When tetragonal Li$_{2}$SrSiSe$_{4}$ (space group I-42m) is calculated with HSE, the theoretical E$_{g}$^dir is 2.81 eV. We ran HSE on triclinic Rb$_{2}$NaAlO$_{3}$ (space group P-1) and found that its theoretical E$_{g}$^dir is 4.39 eV. When Mg5O4(OH)2 (space group R-3m) is calculated with HSE, the theoretical E$_{g}$^dir is 6.26 eV. We ran HSE on rhombohedral magnesium hafnate (space group R3c) and found that its theoretical E$_{g}$^dir is 6.97 eV and its theoretical E$_{g}$ (with SOC) is 6.93 eV. When trigonal InGeTe$_{3}$ (space group P-31m) is calculated with r²SCAN+rVV10, the theoretical E$_{g}$^dir is 0.97 eV. When Ruddlesden–Popper Sr3V2O7 (space group I4/mmm) is calculated with HSE, the theoretical E$_{g}$^dir is 2.12 eV, the ρ is 5.28 g/cm³ and the energy relative to competing phases is 11 meV/atom. We ran r²SCANh on monoclinic magnesium metaborate (space group C2/c) and found that its theoretical E$_{g}$^dir is 8.94 eV, its ρ is 3.36 g/cm³ and its energy relative to competing phases is 31 meV/atom. We ran HSE on rhombohedral ordered Ba$_{0.2}$Sr$_{0.8}$O (space group R-3m) and found that its theoretical E$_{g}$^dir is 4.23 eV. When alpha-copper metavanadate is calculated with HSE, the theoretical E$_{g}$^dir is 3.37 eV. We ran HSE on perovskite gadolinium orthogallate and found that its theoretical E$_{g}$^dir is 5.72 eV, its ρ is 8.14 g/cm³ and its energy relative to competing phases is 39 meV/atom. When monoclinic Sr$_{2}$MnMoO$_{6}$ (space group P2$_{1}$/c) is calculated with r²SCAN+U, the theoretical E$_{g}$^dir is 1.36 eV. We ran HSE on AuSc3O6 (space group P-1) and found that its theoretical E$_{g}$^dir is 3.62 eV. We ran HSE on CuGaGeS4 (space group I-4) and found that its theoretical E$_{g}$^dir is 2.83 eV. We ran HSE on tetragonal lithium pertechnetate (space group I-4) and found that its theoretical E$_{g}$^dir is 5.23 eV and its theoretical E$_{g}$ (with SOC) is 5.21 eV. Measurements on LiCl (Fm-3m) find a band gap of 9.4 eV. We ran HSE on B1 lithium chloride and found that its theoretical E$_{g}$^dir is 7.78 eV. When Al4B6O15 (space group R3) is calculated with HSE, the theoretical E$_{g}$^dir is 7.94 eV.